Calculated properties

| Formula | Space group | Case | experimental value | Method | Remark | Mean atomic volume [Å³/atom] |
|---|---|---|---|---|---|---|
| BInSb2 | R3m | - | - | DFT (LDA) | - | 25.1 |
| Cd3HgS3Te | P3m1 | under 4 GPa pressure | - | MS2 | - | 25.9 |
| Bi3S2Sb2 | C2/m | - | - | PET-OMAD-S (machine-learned potential) | - | 29.5 |
| Pb5SiC4 | R3m | - | - | rev-vdW-DF2 | - | 19.2 |
| β-beryllium monoxide | - | - | volume = 6.97 Å³/atom (diffraction) | DFT (LDA) | - | 6.9 |
| F6MnPbZn | P312 | - | - | PET-OMat-S (machine-learned potential) | - | 15.6 |
| Cd6S5Se | R3m | - | - | Stillinger-Weber (force field) | - | 25.3 |
| GeIn4STe6 | P-3m1 | - | - | DFT (LDA) | - | 27.8 |
| PbRuO3 | Pnma | at 6 GPa | - | PET-OMat-S (machine-learned potential) | doubtful | 12.2 |
| LiPt3Sb4Sr2 | P-4m2 | - | - | PET-OMAD-S (machine-learned potential) | - | 23.0 |
| CaFSbSe2 | P4/nmm | - | - | rev-vdW-DF2 | - | 22.6 |
| Ag4Ba3CaF4Se2Te2 | I4mm | +2.4% (001) biaxial strain | - | DFT-HSE06 | - | 23.4 |
| CrPt6Ga | P4/mmm | - | - | DFT-PBEsol | - | 14.6 |
| Ti2Nb3Ru5 | P4/mmm | at 10 GPa | - | DFT-PBEsol | - | 14.4 |
| WRu2Co | Pmm2 | - | - | DFT-r2SCAN | - | 13.2 |
| AlIrLi2 | I4/mmm | - | - | SG4 | - | 13.5 |
| MgOSc2 | R-3m | - | - | BEEF-vdW | - | 17.5 |
| AgCa4Pt | C2/c | +1.6% (001) biaxial strain | - | DFT-r2SCAN | - | 30.7 |
| Sc4Pt2PdNi | R-3m | at 8 GPa | - | MACE-MPA-0 (machine-learned potential) | - | 16.5 |
| inverse Heusler Mn2CoSi | F-43m | - | - | MACE-MPA-0 (machine-learned potential) | - | 10.8 |
| Cd2GaLiTe4 | I-42m | - | - | PET-OMAD-S (machine-learned potential) | - | 31.8 |
| N-diniobium pentoxide | - | -2.4% (001) biaxial strain | unstrained Nb2O5 (C2/c): volume = 11.91 Å³/atom (diffraction) | r²SCAN+D3(BJ)-ATM | - | 13.5 |
| PtSiTi | P63mc | - | - | optPBE-vdW | - | 15.7 |
| Cl5HSi2 | P21/c | under 0.5 GPa pressure | - | vdW-DF2 | - | 25.1 |
| GeRu3 | P63/mmc | - | - | r²SCAN+rVV10 | - | 13.6 |
| Br2COS | P21/c | - | - | HSE06+D3(BJ) | - | 24.1 |
| C2H2N2O | Pnma | at 2 GPa | - | HSE06+D3 | - | 10.1 |
| Cd2Hg2S3Se3Zn2 | P1 | ordered P1 structure with 75% unlike-atom pairs | - | Stillinger-Weber (force field) | - | 24.6 |
| tetragonal yttrium dicarbide | I4/mmm | - | volume = 13.95 Å³/atom (diffraction) | DFT-PBEsol | - | 13.5 |
| HfNi2Si2Ti | R3m | -0.5% (0001) biaxial strain | - | DFT-r2SCAN | - | 14.9 |
| Hf3O15Pb5Ti2 | R3m | under 5 GPa pressure | - | DFT-HSE06 | - | 13.0 |
| Cu2S4SiSr | P-42c | - | - | DFT-HSE06 | - | 21.6 |